Ir<sub>3</sub>Co<sub>5</sub> [I-4m2, #119] was studied in PBEsol, where its mean atomic volume equals 12 Å^3/atom.
La<sub>5</sub>YAg<sub>4</sub> [P4/mmm, #123] was studied in r2SCAN, where its mean atomic volume equals 29 Å^3/atom.
NbS<sub>2</sub>Br<sub>2</sub> [C2/m, #12] was studied in MACE-MPA-0+D3(BJ) (machine-learned potential), where its mean atomic volume equals 23 Å^3/atom.
Within MACE-MPA-0 (machine-learned potential), CdAl4As4Se [R3m] is found to have a mean atomic volume of 24 Å^3/atom.
Within HSE06, Ca2LaYGa4Si2Ge2 [C2/m] is found to have a mean atomic volume of 22 Å^3/atom.
Experiment gives AgSbS2 (C2/c) a volume of 23.17 Å³/atom (diffraction). Within HSE06, AgSbS2 [Pnma] is found to have a mean atomic volume of 24 Å^3/atom.
Within PBEsol, Ba<sub>6</sub>S<sub>5</sub> [C2/m, #12] is found to have a mean atomic volume of 35 Å^3/atom.
BaSr<sub>3</sub>Se<sub>3</sub>Te [Pmmm, #47] was studied in MACE-MPA-0 (machine-learned potential), where its mean atomic volume equals 34 Å^3/atom.
LaPtBN [P4/nmm] was studied in PBEsol, where its mean atomic volume equals 14 Å^3/atom.
When CdHg2SeO6 (P-1) is measured, the volume is 15.30 Å³/atom (diffraction). CdHg<sub>2</sub>SeO<sub>6</sub> [P-1, #2] was studied in r2SCAN, where its mean atomic volume equals 16 Å^3/atom.
HfTiZr8In2 [C2/m] was studied in PBEsol, where its mean atomic volume equals 21 Å^3/atom.
Hg<sub>2</sub>Mg<sub>2</sub>BeSe<sub>3</sub>Te<sub>2</sub> [Cm, #8] was studied in PBEsol, where its mean atomic volume equals 27 Å^3/atom.
Within PBEsol, Ti<sub>2</sub>Ni<sub>2</sub>Ga [P4/mbm, #127] is found to have a mean atomic volume of 13 Å^3/atom.
Within r2SCAN, Sr<sub>3</sub>AlO [Pm-3m, #221] is found to have a mean atomic volume of 28 Å^3/atom.
Fe<sub>5</sub>Co<sub>3</sub>B<sub>8</sub> [Cm, #8] was studied in PET-OMat-S (machine-learned potential), where its mean atomic volume equals 8 Å^3/atom.
Within r2SCAN, Sc2CuC2 [C2/m] is found to have a mean atomic volume of 14 Å^3/atom.